Compound, Space group, System, Theory, Remark, Result, experimental value
α-nickel(II) molybdate, C2/m, "Al substituting for Ni (site 1 of 2), sublattice concentration 1/4", TASK, -, total magnetization of the cell 4.992 μB; maximum atom-resolved spin moment 1.642 μB, -
V2ZrCrN4, Pmmm, -, HSE, -, calculated band gap 0.00 eV, -
Ga9Al17PbP18As9, Imm2, -, r²SCAN, doubtful, maximum atom-resolved spin moment 0.030 μB, -
Ti6PdBi, Pm-3, "neutral Ti monovacancy, periodic cell with 32 atoms", r²SCAN, -, average outward displacement of the defect's nearest neighbors -0.014 Å; largest displacement of a host atom 0.254 Å, -
ordered CdSe0.125Te0.875, R3m, "Cl substituting for Te (site 5 of 7), x_Cl = 14.3%", WC, doubtful, total magnetization of the cell 0.092 μB; maximum atom-resolved spin moment 0.042 μB, -
NiC2N2S2, C2/m, -, DFT-LDA, -, net spin moment 0.25 Bohr magnetons per atom, -
Hf3MoC2Si2, P3m1, "neutral Mo antisite on the Hf site (site 3 of 3), 32 atoms per supercell, pure elements as reference", GGA-PBEsol, -, formation enthalpy 1.43 eV, -
LiCrSe2, -, "(11-20) film, about 7 Å thick ({110} on the underlying cubic axes), with K for the outermost Li", GGA-PBEsol, -, average DOS within approximately ±0.2 eV of the Fermi level 0.345 states/eV per atom; spin polarisation near the Fermi level 98.36 %; maximum atom-resolved spin moment 3.071 μB, -
BaMg3Ga2, C2/m, "(110) surface, thickness t = 8.8 Å", r²SCAN, -, γ_surf 0.87 J/m2, -
MnFe3PdNi5, Pmm2, -, GGA-PBEsol, -, "VRH Poisson's ratio 0.238; v_L (polycrystal) 4.902 km s⁻¹; speed of sound (shear waves, polycrystal) 2.876 km s⁻¹; elastic-constant Debye temperature T_D 423.6 K", -
GaS, Pnnm, "(001) surface, 10.9 Å film", AM05, -, valence band maximum below the vacuum level 5.19 eV, GaS (P63/mmc): ionisation energy 6.5 eV (ultraviolet photoemission in ultrahigh vacuum)
Li2ThTl2S4, C2/m, "Bi substituting for S (next to 1 Li), 1 in 16", GAM, -, total magnetization of the cell 1.004 μB; maximum atom-resolved spin moment 0.286 μB, -
cadmium(II) chloride, R-3m, "two-dimensional crystal, layer count 5", PBEsol+D3(BJ), -, valence band maximum below the vacuum level 8.02 eV, -
SrLaIr4Ge4, P4/mmm, "neutral Ge monovacancy (site 1 of 2), 30 atoms per supercell, pure elements as reference", GGA-PBEsol, -, formation enthalpy 2.80 eV, -
EuPt4In, F-43m, "La substituting for Eu, sublattice concentration 1/4", TASK, -, average DOS within approximately ±0.4 eV of the Fermi level 1.103 states/eV per atom; spin polarisation near the Fermi level 71.49 %; total magnetization of the cell 20.13 μB; maximum atom-resolved spin moment 6.444 μB, -
B2 VRu, -, "(110) surface, thickness t = 16.8 Å", GGA-PBEsol, -, γ_surf 2.60 J/m2, -